{"compound": "Ta", "space_group": "Im3̄m", "method": "optB88-vdW", "bulk modulus [GPa]": 201, "measured": "bulk modulus = 196.3 GPa"}
{"compound": "In₂Ga₂Sb₃P", "space_group": "R3m", "system": "+2% biaxial strain parallel to (0001), zero out-of-plane strain", "method": "PBE", "density of states at the Fermi level [states/eV per atom]": 0.116, "energy relative to the unstrained cell [meV/atom]": 7.075, "mean in-plane stress, positive in tension [GPa]": 1.815}
{"compound": "Ba3Hg3As2P", "space_group": "P-6", "method": "PET-OMat-S (machine-learned potential)", "volume [Å³/atom]": 29.7}
{"compound": "ZnIn₂GeO₆", "space_group": "P6̄m2", "method": "PBEsol+D3(BJ)", "volume [Å³/atom]": 11.8}
{"compound": "PdTe2", "space_group": "P-3m1", "system": "+2% biaxial strain in the (0001) plane, other dimensions held", "method": "PBE", "mean distance to the nearest neighbour [Å]": 2.752, "shortest distance from Pd to its first shell of neighbours [Å]": 2.752, "longest distance from Pd to its first shell of neighbours [Å]": 2.752}
{"compound": "SiO₂", "space_group": "Cc", "system": "under uniaxial strain of -1.5% in the [100] direction", "method": "non-SCC DFTB (tight binding)", "volume [Å³/atom]": 14.3, "measured": "unstrained SiO2 (Cc): volume = 14.74 Å³/atom (diffraction)"}
{"compound": "WMoO₆", "space_group": "P4mm", "system": "-2% equibiaxial strain in (001)", "method": "PBE", "volume [Å³/atom]": 14.4}
{"compound": "Cu₃TaTe₃Se", "space_group": "R3m", "system": "+2.4% biaxial strain parallel to (101̄0), zero out-of-plane strain", "method": "PBEsol", "energy relative to the unstrained cell [meV/atom]": 5.682}
{"compound": "ZrTi₆N₇", "space_group": "C2/m", "system": "-0.75% equibiaxial strain in (001)", "method": "PBEsol", "lattice constant a [Å]": 9.914, "lattice constant b [Å]": 2.994, "lattice constant c [Å]": 9.087, "density [g/cm³]": 5.895, "mean distance to the nearest neighbour [Å]": 2.085, "shortest distance from Zr to its first shell of neighbours [Å]": 2.192}
{"compound": "V₃B₄", "space_group": "Immm", "system": "+2% equibiaxial strain in (010)", "method": "PET-MAD-S 1.6 (machine-learned potential)", "energy relative to the unstrained cell [meV/atom]": 12.64, "mean in-plane stress, positive in tension [GPa]": 11.72}
{"compound": "CsMnAlF6", "space_group": "Imma", "method": "PBE+U", "lattice constant a [Å]": 7.262, "lattice constant b [Å]": 7.570, "lattice constant c [Å]": 10.43}
{"compound": "GeSiO4", "space_group": "P-3m1", "method": "r²SCAN", "formation energy [eV/atom]": -2.31}
{"compound": "AlBN₂", "system": "atomically thin sheet", "method": "PBE", "electron affinity [eV]": 1.79}
{"compound": "CuAlC₂O₆", "space_group": "R3̄", "method": "WC", "electron effective mass [m_e]": 1.21}
{"compound": "ScPb₂NbO₆", "space_group": "Amm2", "method": "r²SCAN", "remark": "doubtful", "electron effective mass [m_e]": 0.98}
{"compound": "Pb₃ZrTi₂O₉", "space_group": "P4mm", "method": "r²SCAN", "remark": "doubtful: it includes the strain energy of another functional's geometry", "formation energy [eV/atom]": -2.63}